1. YTiBr<sub>2</sub>Cl<sub>4</sub> in P1: BEEF-vdW formation enthalpy -1.97 eV atom⁻¹
2. Cd<sub>4</sub>BiTeSBr in I-4m2: rVV10 formation enthalpy -0.35 eV atom⁻¹
3. SrCaI<sub>4</sub> in P2/m, under biaxial strain of +2% in the (100) plane, other dimensions fixed: r2SCAN+D3(BJ) computed E<sub>g</sub> (direct) 4.087 eV
4. Lu<sub>2</sub>GeMoO<sub>8</sub> in I-4, keeping the La<sub>2</sub>GeMoO<sub>8</sub> lattice: mBJ computed E<sub>g</sub> (direct) 2.902 eV
5. In<sub>2</sub>GeS in I-42d: PET-OMAD-S+D3(BJ) (machine-learned potential) volume 26.7 Å3/atom
6. MgScZr<sub>2</sub> in P4mm: DFT (r2SCAN) resistivity–mean free path product in the basal plane 13.21 10⁻¹⁶ Ω m², ρ × λ parallel to the c axis 44.11 10⁻¹⁶ Ω m²
7. Ga<sub>7</sub>P<sub>2</sub>N<sub>3</sub>Sb<sub>2</sub> in R3m: DFT (r2SCAN) ρ 5.396 g cm⁻³, mean distance to the closest neighbouring atom 2.153 Å, unit cell dimension a 3.689 Å, cell length c 65.44 Å, average distance from the N site to its 4 nearest neighbors 2.121 Å
8. Al<sub>5</sub>AsSb<sub>4</sub> in R3m, +3% [1-100] uniaxial strain: PET-OMat-S (machine-learned potential) volume 29.3 Å3/atom
9. LuInAl<sub>2</sub>O<sub>6</sub> in P-3m1: DFT-PBEsol C13 147.1 GPa, C33 303.8 GPa, C44 123.4 GPa, Poisson's ratio from the Hill-averaged bulk and shear moduli 0.296, longitudinal sound velocity v<sub>l</sub> (polycrystalline) 6.934 km/s, v<sub>t</sub> (polycrystal) 3.735 km/s
10. In<sub>3</sub>AlSb<sub>4</sub> in Pmm2: r2SCAN+SOC volume 33.6 Å3/atom
11. ReB2-type RuB<sub>2</sub> in P6<sub>3</sub>/mmc, +2% [0001] uniaxial strain: DFT-PBEsol frequency of the lowest Γ-point optical mode (negative values denote imaginary frequencies) 175.1 cm^-1
12. H<sub>3</sub>F<sub>2</sub> in P1: DD-r2SCANH computed E<sub>g</sub> (direct) 15.24 eV
13. HfAl<sub>5</sub> in Cmmm, +2% [001] uniaxial strain: DFT-PBEsol frequency of the lowest Γ-point optical mode (negative values denote imaginary frequencies) 155.4 cm^-1
14. NaGeO6I in P312: LAK formation enthalpy -1.26 eV atom⁻¹
15. Co<sub>2</sub>GaAl in Fm-3m: DFT (r2SCAN) bulk modulus B<sub>0</sub> 202 GPa
16. Mg<sub>2</sub>Ru<sub>3</sub>In in Cmmm: WC average DOS within approximately ±0.2 eV of the Fermi level 1.396 states/eV per atom
17. Cs<sub>2</sub>HgPo<sub>2</sub> in C2/m, +1% [001] uniaxial strain: DFT-PBEsol computed E<sub>g</sub> (direct) 1.113 eV
18. CrB-type NbB in Cmcm, (001) in-plane biaxial strain of -0.8%: DFT (r2SCAN) unit cell dimension a 3.272 Å, unit-cell edge length b 8.674 Å, cell length c 3.180 Å, ρ 7.633 g cm⁻³, mean distance to the closest neighbouring atom 2.146 Å, minimum first-shell distance around B 1.891 Å [experiment: NbB (Cmcm): a = 3.298, b = 8.724, c = 3.166 Å (diffraction, on the paper's own axes); unstrained NbB (Cmcm): density 7.5 g/cm³ (theoretical (X-ray) density)]
19. RbAgSeTe<sub>2</sub> in C2/c: DFT-PBEsol elastic Debye temperature θ<sub>D</sub> 123.1 K
20. In<sub>4</sub>GaP<sub>2</sub>Sb<sub>3</sub> in R3m, (0001) in-plane biaxial strain of -1%: DFT (LDA) ΔE vs. the undeformed cell 2.146 meV per atom, mean in-plane normal stress in the tension-positive convention -1.198 GPa
21. InAl4N2As3 in I-4m2: LAK volume 18.2 Å3/atom
22. MgHgIrCu<sub>3</sub> in R3m: DFT (LDA) volume 14.2 Å3/atom
23. Nb<sub>3</sub>W<sub>3</sub>Mo<sub>3</sub>Mn<sub>2</sub>Fe in Imm2: SevenNet-0 (machine-learned potential) v<sub>t</sub> (polycrystal) 1.831 km/s, elastic Debye temperature θ<sub>D</sub> 249.0 K
24. Zr<sub>4</sub>CO in P2/m: DFT-PBEsol volume 16.2 Å3/atom
25. Nb5Hf in C2/m, on the lattice of Nb5V: DFT (r2SCAN) (remark: without LO-TO splitting) highest-frequency Γ mode without LO–TO splitting 217 cm^-1
26. In<sub>2</sub>S<sub>3</sub> in C2/m: TM computed bandgap energy 1.15 eV [experiment: In2S3 (I41/amd): band gap 2.12 eV (powder, optical characterisation)]
27. stannite Cu<sub>2</sub>CdSnSe<sub>4</sub>: DFT (r2SCAN) ρ 5.699 g cm⁻³, mean distance to the closest neighbouring atom 2.472 Å, unit cell dimension a 5.852 Å, cell length c 11.47 Å, average distance from the Cd site to its 4 nearest neighbors 2.661 Å [experiment: density 5.75 g/cm³ (tetragonal), a = 5.819 Å (tetragonal)]
28. HfTi<sub>2</sub>Ru<sub>3</sub>Al<sub>6</sub> in Imm2: DFT-PBEsol ρ 7.001 g cm⁻³, mean distance to the closest neighbouring atom 2.629 Å, unit cell dimension a 4.342 Å, unit-cell edge length b 13.02 Å, cell length c 6.203 Å, average distance from Ti to its 8 nearest neighbors 2.635 Å
29. WTi<sub>3</sub>Si<sub>2</sub>Ge<sub>2</sub> in Pmmm: DFT-PBEsol computed bandgap energy 0.00 eV
30. YGaCO in P63mc: DFT-PBEsol volume 13.5 Å3/atom
31. LuHBr in R-3m: BEEF-vdW volume 20.1 Å3/atom
32. BaSnF6 in R-3m, -2% uniaxial strain along [11-20]: SevenNet-0 (machine-learned potential) volume 15.8 Å3/atom